Computed values

When Cu2NiO6Te (I212121) is calculated with Boltzmann equation in r²SCAN+U, the relative contribution of phonon coherences to the lattice thermal conductivity at 300 K (BTE, r2SCAN+U) is 53.23 % and the average phonon linewidth-to-frequency ratio at 300 K from the Boltzmann transport equation with r2SCAN+U is 7.68 %.
We ran ensemble Monte Carlo (on r²SCAN's valleys corrected by HSE06) on wurtz-kesterite Ag2S4SiZn and found that its (v_peak − vd(2E_peak))/v_peak for electrons is 38 %, its electron vd,max is 1.76 10⁷ cm/s, its field required for 90% of maximum electron velocity is 51 kV/cm, its Monte Carlo electron mobility along the field is 430 cm² V⁻¹ s⁻¹, its threshold field Eth for peak electron velocity is 67 kV/cm and its average electron energy at 100 kV/cm is 0.572 eV.
We ran r2SCAN on Ge6Os7Sc4 (Im-3m) and found that its volume is 15.8 Å³/atom.
When GeKS4Tb (P21) is calculated with HSE06 (remark: 4f levels left out), the computed minimum direct band gap is 3.55 eV.
When CdHg2Te3 (Cc) is calculated with r2SCAN, the theoretical density is 7.01 g/cm^3, the ΔE vs. competing phases is 4 meV/atom and the cohesive energy Ec is 1.79 eV atom⁻¹.
When O3-NaO2Ti is calculated with r²SCAN+DMFT at 600 K with no U on the anions, the conductivity spectral weight from 0 to 0.5 eV in DMFT, normalised to its band-theory value is 69 %, the T_vis of a 10 nm metal film from DMFT is 94 %, the solar-weighted absorptance of a smooth, flat surface from dynamical mean-field theory is 68.7 %, the absorption coefficient at a wavelength of 5000 nm from dynamical mean-field theory is 27.9 per μm, the DMFT-calculated reflectivity R at λ = 5000 nm is 85 % and the band gap in the paramagnetic state (DMFT optics) is 0.0 eV.
When chalcopyrite MgSiAs2 (I-42d) is calculated with r²SCAN, averaged at 300 K, over all directions, the mean hole effective mass mh* is 0.41 m₀.
When the (10-11) corundum-type Mg4Nb2O9 surface is calculated with r2SCAN, the surface energy γ is 1.34 J/m2.
We ran r2SCAN on Mg2CoNb2O8 (C2/c) and found that its formation energy is -2.68 eV atom⁻¹.
We ran r²SCAN+rVV10 on Bi6O12Ta (R-3) and found that its net spin moment is 0.00 μB/atom.
We ran r²SCAN+rVV10 on Sc4AsTe3 (Cmmm) and found that its theoretical density is 5.51 g/cm^3, its ΔE vs. competing phases is 49 meV/atom, its cohesive energy Ec is 4.85 eV atom⁻¹ and its density of states at the Fermi level is 0.53 per eV per atom.
When GaMnNi3 (C2/c) is calculated with r²SCAN+DMFT at 600 K with a fixed double counting, paramagnetic, from the conductivity under 0.5 eV, the ħω_p (DMFT, σ(ω) integrated from 0 to 0.5 eV) is 4.31 eV.
Experiment gives GdInO3 (P63cm) a highest zone-centre phonon of 607 cm⁻¹ (powder, Raman scattering). We ran r2SCAN on GdInO3 (P63cm) (remark: without LO-TO splitting) and found that its top zone-centre optical mode is 635 1/cm.
We ran r²SCAN+rVV10 on KSe4Ta2 (Pm) and found that its net spin moment is 0.00 μB/atom.
We ran Boltzmann transport at a constant relaxation time (r²SCAN's bands fitted to HSE06's, with spin-orbit coupling) on Pb2SSe (R-3m) (temperature: 900, bands: hse06) and found that its S (undoped, T = 900 K) is -5 uV/K.
We ran r2SCAN on the (101) GePd5Sb surface (P4/mmm) and found that its surface energy γ is 1.25 J/m2.